First-principles data

a Pourbaix diagram (r2SCAN+U, with tabulated energies of ions and oxides) predicts that Ba3Co2FeO8 (P2_1/m, #11) (pH: 14) has an aqueous decomposition free energy ΔG_pbx at 1.23 V and pH 14 of 0.20 eV/atom, an atomic fraction lost to dissolution or gas evolution at pH 14 and 1.23 V (excluding O and H) of 50 % and a PBR based on oxygen-containing solid products (pH 14, 1.23 V) of 0.4.